Computed values

| Compound | Symmetry | Case | lab value | Functional | Remark | Result |
|---|---|---|---|---|---|---|
| Ca2CN2H2 | #164 | - | - | r2SCAN | - | elastic Debye temperature 411.2 K |
| Sr2HfIrO6 | C2/m | - | - | r2SCAN | - | density of states within about 0.2 eV of the Fermi level 0.349 states/eV per atom; spin polarisation near the Fermi level -91.03 %; shear modulus (Hill average) 51.87 GPa; Young's modulus (Hill average) 142.2 GPa; largest spin moment on one atom 0.520 μB; Poisson's ratio (Hill average) 0.371 |
| intermetallic NbMnCoPt | #47 | - | - | PBEsol | - | density of states within about 0.2 eV of the Fermi level 0.827 states/eV per atom; mean Fermi velocity 3.543 10⁵ m/s; spin polarisation near the Fermi level 3.27 %; largest spin moment on one atom 1.922 μB; magnetocrystalline anisotropy per volume (positive for an easy axis) -1.384 MJ/m³; orbital moment of the most magnetic element 0.025 μB |
| HfCrN (hafnium chromium nitride) | #129 | +1% uniaxial strain parallel to [001] | - | PBEsol | - | density of states within about 0.2 eV of the Fermi level 0.521 states/eV per atom; energy relative to the unstrained cell 1.339 meV/atom; uniaxial stress, positive in tension 3.976 GPa |
| intermetallic Mn2Pd5Co | #156 | - | - | PBEsol | - | energy of formation 0.05 eV/atom |
| intermetallic IrNi6Ag | #123 | - | - | r2SCAN | - | volume 11.9 Å³/atom |
| LuSF | #166 | - | volume 18.72 Å³/atom (diffraction) | PBEsol | - | volume 17.9 Å³/atom |
| AgIrS2 (silver iridium sulfide) | #164 | - | - | HSE06 | - | computed smallest direct gap 1.646 eV; elastic constant C11 190.7 GPa; elastic constant C12 78.46 GPa; elastic constant C13 76.07 GPa; elastic constant C33 113.4 GPa; elastic constant C44 -2.49 GPa |
| intermetallic Ta10Nb3 | #2 | - | - | PET-MAD-S 1.6 (machine-learned potential) | - | bulk modulus 128 GPa |
| Sc2BiSbTe6 | #8 | - | - | HSE06+D3(BJ) | - | computed smallest direct gap 1.012 eV; hole mass (harmonic mean over directions) 0.449 m_e |
| Ba2ZnN2 | I4/mmm | - | - | r2SCAN | doubtful | energy of formation -0.64 eV/atom |
| BaZrAs2 (barium zirconium arsenide) | #194 | - | - | vdW-DF2 | - | energy of formation -1.12 eV/atom |